At the DFT (PBEsol) level, NiAs-type chromium(II) telluride (non-spin-polarized) shows a N(E) within ~0.4 eV of E$_{F}$ of 1.037 states/eV per atom.

At the LAK level, Ge$_{2}$ZrSnO$_{6}$ [R3m] (under biaxial strain of +2% in the (10$\bar{1}$0) plane) shows a CBM effective mass of 0.77 m_0.

According to WC, TiMo$_{2}$NbSi$_{4}$ [Pmm2] has a mean atomic volume of 14.8 Å3/atom.

At the LAK level, PSN (Pb$_{2}$ScNbO$_{6}$) [P4/mmm] shows a calculated lowest direct band-gap energy E$_{dir}$ of 1.966 eV. In experiments on Pb2ScNbO6 (alloy, Pm-3m), the band gap is 3.2 eV (optical absorption edge).

According to PET-OMAD-S (machine-learned potential), Zn3InScO6 [R3m] (+3% uniaxial strain along [11-20]) has a mean atomic volume of 12.5 Å3/atom.

According to DFT (PBE), MgZn$_{3}$GeO$_{6}$ [R3m] has a calculated lowest direct band-gap energy E$_{dir}$ of 0.276 eV.

At the DFT-LDA level, rutile titanium(IV) oxide shows a bulk modulus B$_{0}$ of 245 GPa. Experiment gives TiO2 (P42/mnm) a bulk modulus of 216 GPa (rutile, 298 K).

At the r2SCAN meta-GGA level, GeSc$_{2}$Se$_{2}$Te$_{2}$ [I$\bar{4}$m2] shows a mean atomic volume of 26.2 Å3/atom.

At the r2SCAN+rVV10 level, PbNdV$_{2}$O$_{5}$ [P4/mmm] (remark: doubtful: it includes the strain energy of another functional's geometry) shows a ΔE$_{f}$ of -2.52 eV per atom.

At the GLLB-SC level, Tl2ClI [Amm2] shows a m$_{h}$* (harmonic average over directions) of 0.365 m_0.

At the HSE06@PBE level, InGaAlN$_{3}$ [P3m1] (under biaxial strain of -0.75% in the (11$\bar{2}$0) plane) shows a calculated lowest direct band-gap energy E$_{dir}$ of 2.941 eV.

At the optB88-vdW level, Li$_{2}$TaNbO$_{6}$ [R3] (-3% [0001] uniaxial strain) shows an elastic strain energy of 6.173 meV atom⁻¹ and a σ (uniaxial, tension positive) of -6.071 GPa.